Formula & Symmetry & System & Method & Result & experimental value \\
\hline
cubic hafnium oxysulfide & P2_13 & - & at 0 K, r²SCAN+rVV10 & largest linear electro-optic coefficient at constant strain 2.89 pm/V; maximum n³r (clamped) 48.4 pm/V; maximum clamped electro-optic figure of merit n³r/ε (ε along the field) 3.18 pm/V & - \\
Ca3ZnS4 & P-43m & - & r2SCAN meta-GGA & magnetization M 0.00 Bohr magnetons per atom & - \\
Ni11NbO8(BO3)4 & Pm & - & r²SCAN+U & shear modulus G 72 GPa; elastic modulus 190 GPa & - \\
rhombohedral Sc6ReO12 & R-3 & - & r2SCAN meta-GGA & ΔE_f -3.40 eV/atom & - \\
Li3AgGe & Cmcm & - & r²SCAN+rVV10, from the Fermi surface & mean plasma frequency 4.84 eV & - \\
rhombohedral Ba2Hf7O16 & R-3 & - & r²SCAN, Reuss's bound at 300 K & bulk modulus (Reuss bound) at 300 K calculated with r²SCAN 189.7 GPa & - \\
monoclinic SrAuO2 & C2/m & temperature: 300, carriers: electrons, doping: 19 & r²SCAN's bands with HSE06's correction to the gap (with spin-orbit coupling) & theoretical energy gap including spin-orbit interaction 2.83 eV & - \\
Ta2NiAs & P21/m & - & r2SCAN meta-GGA & shear modulus G 101 GPa; elastic modulus 264 GPa & - \\
orthorhombic InGaS3 & Cmc2_1 & - & r²SCAN+rVV10 & theoretical smallest valence-to-conduction band separation at the same k-point 2.38 eV & InGaS3 (P61): band gap = 2.73 eV (imaging spectroscopic ellipsometry) \\
weberite-type calcium pyroantimonate & - & - & r2SCAN meta-GGA & static dielectric constant 16.6 & - \\
monoclinic ZnCrF5 (001) surface & C2/c & - & r²SCAN+U & surface energy σ 0.56 J/m2 & - \\
orthorhombic Cu2PSe3 & Imm2 & - & r2SCAN meta-GGA & mean atomic volume 20.5 Å3/atom & - \\
K2NiF4-type distrontium ruthenate & - & - & r2SCAN meta-GGA & volumetric mass density 5.88 g/cc; decomposition energy (negative if stable) -11 meV/atom; cohesive energy of the solid 5.39 eV/atom; N(E_F) 0.22 per eV per atom & density = 5.911 g/cm³ (K2NiF4 type) \\
monoclinic SrCaYRuO6 (10-1) surface & Pc & - & r2SCAN meta-GGA & surface energy σ 1.34 J/m2 & - \\
orthorhombic Cs2Te3 & Cmc2_1 & - & r²SCAN, of the electrons alone, at long wavelengths & birefringence Δn 1.215; real part of the refractive index 2.737 & - \\
MgV4Se8 & F-43m & - & r2SCAN meta-GGA & volumetric mass density 5.11 g/cc; decomposition energy (negative if stable) 16 meV/atom; cohesive energy of the solid 4.12 eV/atom & - \\
tsumoite (bismuth monotelluride) & - & - & r²SCAN+rVV10 & mean atomic volume 34.9 Å3/atom & volume = 33.94 Å³/atom (diffraction) \\
orthorhombic CaPtGa & Pnma & - & r2SCAN meta-GGA & ΔE_f -0.99 eV/atom & - \\
AcTaO4 & Cmc21 & (010) surface & r2SCAN meta-GGA & surface energy σ 0.72 J/m2 & - \\
hexagonal YPd2In (10-10) surface & P6_3/mmc & - & r2SCAN meta-GGA & surface energy σ 1.35 J/m2 & - \\
CsAuF4 & Immm & - & PBE0 & ΔE_f -1.84 eV/atom & - \\
orthorhombic Rh2Ge & Pnma & - & r2SCAN meta-GGA & volumetric mass density 11.08 g/cc; decomposition energy (negative if stable) -38 meV/atom; cohesive energy of the solid 5.39 eV/atom; N(E_F) 0.79 per eV per atom & density = 11 g/cm³ \\
cubic Ba4GeP4 & P-43n & - & r²SCAN+rVV10 & ΔE_f -1.15 eV/atom & - \\
monoclinic AgCdAlTe3 & Cm & - & an optimally tuned hybrid with spin-orbit coupling & theoretical energy band gap 1.54 eV & - \\
orthorhombic potassium thioantimonate & - & - & r²SCAN+rVV10 & r2SCAN-BTE κ_l ∥ a at 300 K 0.40 W m-1 K-1; b-axis lattice thermal conductivity at 300 K from the Boltzmann transport equation with r2SCAN 0.45 W m-1 K-1; c-axis κ_lat at 300 K from first-principles Boltzmann transport (r²SCAN) 0.48 W m-1 K-1; phonon MFP at 50% of cumulative κ_L at 300 K from the Boltzmann transport equation with r2SCAN 1.7 nm; lattice contribution to the thermal conductivity at 300 K (directional average, single isotope per element, r2SCAN + BTE) 0.45 W m-1 K-1; fractional four-phonon contribution to the inverse lifetime of heat-carrying phonons at 300 K from Boltzmann transport theory at the r2SCAN level 26.0 % & - \\
KIr2Sb2 & I4/mmm & - & Ziman's formula (on r²SCAN's electron-phonon coupling, with PBEsol's spin-orbit correction) & r2SCAN phonon-limited temperature coefficient of resistivity α at 300 K with any correction for spin-orbit coupling 0.344 % per K & - \\
hexagonal NaZn4Sb3 & P6_3/mmc & - & r²SCAN+rVV10 & magnetization M 0.00 Bohr magnetons per atom & - \\
VSeBr & I-4m2 & - & r2SCAN meta-GGA & ω_max(Γ) without LO-TO splitting 329 cm⁻¹; ratio of strongest-line to total infrared intensity (I_max/I_tot) 29 %; maximum IR mode intensity 55 km/mol per formula unit; total IR intensity per unit volume 2.67 km/mol per Å³; ν (strongest IR line) 216 cm⁻¹ & - \\
orthorhombic thallium manganese chloride & Pnma & - & r2SCAN meta-GGA & shear modulus G 14 GPa; elastic modulus 37 GPa & - \\
orthorhombic Sr3CeS7 & Imm2 & - & strained cells' levels (r²SCAN, without spin-orbit coupling) & conduction-band deformation potential 0.8 eV & - \\
orthorhombic strontium thiogallate & Cccm & - & perturbation theory (r²SCAN) & electronic relative permittivity ε_el provided to AMSET 4.8 & - \\
rhombohedral Hf3ZrN4 & R-3m & - & r2SCAN meta-GGA & α²F-weighted log-average phonon energy from r2SCAN 24.3 meV; defect-free London length λ_L with the r2SCAN functional 34 nm; ξ_0 (clean limit, r2SCAN) 56 nm; superconducting gap variation over the Fermi surface (r2SCAN) 48 %; twice the first moment of the Eliashberg function α²F(ω) in r2SCAN 1156 meV² & - \\